First-principles data

crystal & space group & system & method & remark & result & expt. \\
\hline
S$_{2}$Zr & R$\bar{3}$m & - & rVV10 & - & crystallographic density D$_{x}$ 3.640 g/cc; mean nearest-neighbour (NN) spacing 2.588 angstrom; a-axis length 3.707 angstrom; c-axis lattice parameter 17.86 angstrom; Zr-site bond length averaged over the 6 nearest neighbours 2.588 angstrom & S2Zr (hexagonal, P-3m1): density = 3.87 g/cm³ \\
Ca$_{2}$CuLa & P4mm & - & r2SCAN meta-GGA & - & ρλ figure of merit for basal-plane transport 19.28 10⁻¹⁶ Ω m²; (ρλ)_c 16.29 10⁻¹⁶ Ω m² & - \\
NiPtScSn & F$\bar{4}$3m & - & MS2 & - & calculated E$_{gap}$ 0.0 eV & - \\
H$_{6}$IrNaPb & P3m1 & - & r2SCAN meta-GGA & - & crystallographic density D$_{x}$ 6.708 g/cc; mean nearest-neighbour (NN) spacing 1.848 angstrom; a-axis length 4.957 angstrom; c-axis lattice parameter 4.984 angstrom; Na-site bond length averaged over the 9 nearest neighbours 2.489 angstrom & - \\
Te$_{2}$V & P$\bar{3}$m1 & keeping the SnTe$_{2}$ lattice & BEEF-vdW & without LO-TO splitting & maximum zone-center phonon frequency (no LO-TO splitting) 101 1/cm & - \\
BaMg2Cu & R3m & on the lattice of BaMg2Au & DFT (PBEsol) & - & calculated E$_{gap}$ 0.0 eV & - \\
GeMn$_{2}$ & P6$_{3}$/mmc & biaxial ε$_{∥}$ = -0.5%, (0001) plane & r2SCAN meta-GGA & - & DOS within ~0.2 eV of E$_{F}$ 0.477 states/eV per atom; spin polarisation in the vicinity of the Fermi level -18.32 %; max. atomic spin moment m$_{s}$ 3.436 μB; ΔE vs. the undeformed cell 0.563 meV atom⁻¹; average in-plane normal stress (+ tensile, − compressive) -1.469 GPa & - \\
ordered Bi$_{2}$Te$_{0.5}$Se$_{2.5}$ & Cm & - & r2SCAN+D3(BJ) & - & directionally averaged hole effective mass (harmonic mean) 0.255 m_e; Γ-point frequency of the computational cell's topmost phonon branch 177.2 1/cm; mixing energy relative to Bi$_{2}$Te$_{3}$ and Bi$_{2}$Se$_{3}$ in the R$\bar{3}$m structure -1.764 meV atom⁻¹ & - \\
zinc-blende Si$_{0.5}$Ge$_{0.5}$ & - & - & r2SCAN meta-GGA & - & orientation-averaged phonon thermal conductivity at room temperature 132.5 W/(m K); mean κ$_{lat}$ of the monoisotopic crystal at room temperature 201.0 W/(m K) & - \\
PtRh$_{2}$Zn$_{3}$Zr$_{3}$ & P$\bar{6}$2m & - & DFT-LDA & - & DOS within ~0.2 eV of E$_{F}$ 0.676 states/eV per atom & - \\
Ge$_{2}$NiPtSi$_{2}$ & R$\bar{3}$m & - & r2SCAN meta-GGA & - & ΔE$_{f}$ -0.2 eV/atom & - \\
Ba$_{2}$LiNi & R3m & - & DFT (PBEsol) & without LO-TO splitting & maximum zone-center phonon frequency (no LO-TO splitting) 340 1/cm & - \\
As$_{2}$Lu$_{6}$PSb$_{3}$ & C2/m & - & HSE06 hybrid DFT & - & cell volume per atom 25 Å3/atom & - \\
SiTiW & P4/nmm & keeping the TiVSi lattice & HSE06 hybrid DFT & without LO-TO splitting & maximum zone-center phonon frequency (no LO-TO splitting) 444 1/cm & - \\
KLiPRb & P6$_{3}$mc & - & PET-OMat-S (machine-learned potential) & - & stiffness matrix element C44 5.52 GPa; VRH Poisson's ratio 0.223; speed of sound (longitudinal, polycrystalline) 3.052 km/s; polycrystalline shear wave velocity 1.822 km/s; Debye temperature Θ$_{D}$ from the average sound velocity 186.4 K & - \\
As$_{2}$Cr$_{3}$O$_{2}$Sr$_{2}$ & I$\bar{4}$m2 & biaxial ε$_{∥}$ = -1%, (001) plane & DFT (PBEsol) & without LO-TO splitting & maximum zone-center phonon frequency (no LO-TO splitting) 537 1/cm & - \\
Al$_{4}$As$_{4}$GaInP$_{2}$ & Cm & - & optB86b-vdW & - & directionally averaged hole effective mass (harmonic mean) 0.227 m_e & - \\
ordered GaTe$_{0.5}$S$_{0.5}$ & P6$_{3}$mc & - & DFT-LDA & - & bulk elastic modulus 32 GPa & - \\
PtS$_{4}$Se$_{2}$Zr$_{2}$ & P3m1 & - & rVV10 & doubtful: the gap is so narrow that the bands may be inverted & directionally averaged hole effective mass (harmonic mean) 1.090 m_e & - \\
In2Ga2Al3As7 & R3m & on the lattice of In2Ga2Al3P7 & PBE0-1/3+SOC & - & calculated min. direct gap 2.520 eV & - \\
Ti4In3 & P6/mmm & - & optB88-vdW & - & ΔE$_{f}$ 0.0 eV/atom & - \\
O$_{3}$SnSr & C2/m & - & r2SCAN meta-GGA & without LO-TO splitting & maximum zone-center phonon frequency (no LO-TO splitting) 705 1/cm & - \\
GaGe$_{2}$Sb & I$\bar{4}$2d & - & DFT-LDA & - & DOS within ~0.2 eV of E$_{F}$ 0.040 states/eV per atom & - \\
BeS$_{2}$Zn & P$\bar{4}$m2 & at a pressure of 6 GPa & GW (G0W0@PBE) & - & calculated E$_{gap}$ 4.1 eV & - \\
Hg$_{4}$Mg$_{2}$Se$_{5}$Te & P3m1 & - & PET-OMat-S (machine-learned potential) & without LO-TO splitting & maximum zone-center phonon frequency (no LO-TO splitting) 266 1/cm & - \\
ZrPdAuSn & F-43m & on the lattice of ZrPdCuSn & DFT (PBEsol) & doubtful & mean Fermi speed 6.573 10⁵ m/s & - \\
MgPb4Se5 & C2/m & - & HSE06 hybrid DFT & - & ΔE$_{f}$ -0.7 eV/atom & - \\
NbSe2Br2 & C2/m & - & PET-OMAD-S+D3(BJ) (machine-learned potential) & doubtful: it relaxed to a cell whose proportions differ from the given one's by over 8% & cell volume per atom 23 Å3/atom & volume = 25.58 Å³/atom (293 K, diffraction) \\
AsCuNi & P4/nmm & - & PBEsol+DMFT & - & largest long-lived d-shell local moment in the paramagnetic state 0.093 μB; maximum instantaneous local moment of a d shell 0.983 μB; mass enhancement factor 1.227 & - \\
CuF$_{6}$Sn & P$\bar{1}$ & uniaxially strained by -3% along [010] & r2SCAN+rVV10 & - & net magnetization 0.1 Bohr magnetons per atom & - \\
AlIn$_{2}$Pd$_{9}$ & Immm & biaxial ε$_{∥}$ = +0.8%, (001) plane & r2SCAN meta-GGA & - & a-axis length 4.164 angstrom; lattice parameter b 7.356 angstrom; c-axis lattice parameter 12.22 angstrom; crystallographic density D$_{x}$ 10.77 g/cc; mean nearest-neighbour (NN) spacing 2.691 angstrom; shortest In nearest-neighbour distance 2.787 angstrom & - \\
zinc-blende CdS & F-43m & - & GW (G0W0@PBE) & - & calculated min. direct gap 1.928 eV & band gap = 2.42 eV (sphalerite, 298 K) \\